La2FeZn2Ge4 in I4/mmm, #139 was studied in DFT-r2SCAN, where its volume dependence of the magnetic moment, ∂ln m/∂ln V equals 0.75 and its K equals 78.2 GPa.
orange mercury diiodide in P42/nmc, #137 was studied in r²SCAN+rVV10, where its volume per atom equals 40.2 Å^3/atom. In experiments on HgI2 (P42/nmc), the volume is 39.67 Å³/atom (200 K, diffraction).